fluorite calcium fluoride / PBE+D3(BJ)+SOC / volume: 13.6 Å³/atom; vs experiment: volume = 13.59 Å³/atom (298 K, diffraction)
barium carbonate (BaCO3) [#160], +4.5% [0001] uniaxial strain / r²SCAN (remark: doubtful) / hole mass (harmonic mean over directions): 2.518 m_e